Calculated properties

Formula	Space group	Case	measured	Functional	Remark	Formation enthalpy [eV/atom]
Zn2SnBr6	-	nanosheet	-	DFT-PBE	-	-0.88
WSTe	R3m	-	-	r2SCAN+rVV10	doubtful: it includes the strain energy of another functional's geometry	-0.45
ScGe2NbO6	Amm2	-	-	MACE-MPA-0 (machine-learned potential)	-	-2.32
Sr2NbRuO6	I4/m	-	-	r2SCAN+rVV10	doubtful: it includes the strain energy of another functional's geometry	-2.72
Li2AgAs	Cmcm	-	-	DFT-PBE	-	-0.48
VZr2F11	Ibam	-	-	PBE+U	-	-3.76
Rb2PbSnBr6	P4/mmm	-	-	revPBE+D3(BJ)	-	-1.45
eta-MgZn2	P63/mmc	-	formation enthalpy = -32.7 kJ/mol (298 K, tin solution calorimetry)	DFT-PBE	-	-0.13
Ti4Hf4CN7	Amm2	-	-	DFT-PBE	doubtful: it includes the strain energy of another functional's geometry	-1.84
Ta5NbC6	P-6	-	-	DFT-PBE	-	-0.15
LaScO3	P2/m	-	-	DFT-PBE	-	-3.30
Pb2Zn3S4Se	R3m	-	-	PET-OMAD-S (machine-learned potential)	-	-0.55
AlB3N2P2	P3m1	-	-	PBE+D3(BJ)	-	-0.32
Al2B4N5Sb	P3m1	-	-	DFT (LDA)	doubtful: it includes the strain energy of another functional's geometry	-0.35
B11 ZrAg	P4/nmm	-	-	rev-vdW-DF2	doubtful: it includes the strain energy of another functional's geometry	-0.15
SnZnO2	Cmc21	-	-	MACE-MPA-0 (machine-learned potential)	doubtful: it includes the strain energy of another functional's geometry	-1.27
MgGeTe3	Pm	-	-	rev-vdW-DF2	-	-0.28
ordered In0.25Ga0.25Al0.5N	Ama2	-	-	PBEsol+D3(BJ)	doubtful: it includes the strain energy of another functional's geometry	-1.06
ordered Mg0.5Zn0.5S0.5Se0.5	P3m1	-	-	DFT-PBE	-	-1.05
Nb2O5	I4/mmm	-	Nb2O5 (phase not stated): formation enthalpy = -455.2 kcal/mol (298 K, combustion calorimetry)	DFT-PBE	-	-2.61
ordered ZrSi0.5Ge0.5	Pmmm	-	-	LAK	-	-0.50
Fe2RuNi	R-3m	-	-	DFT-PBEsol	-	0.14
MnNiTe2	P-3m1	-	-	DFT-PBEsol	-	-0.13
ordered MgTe0.75Se0.25	P-43m	-	-	revTPSS	-	-1.00